rev-vdW-DF2 predicts that SnWO5 (space group #51) has a cell volume per atom of 14.8 Å^3/atom.

DFT (PBEsol) gives SnO2 (space group #180) a cell volume per atom of 22.6 Å^3/atom. When SnO2 (P42/mnm) is measured, the volume is 11.92 Å³/atom (diffraction).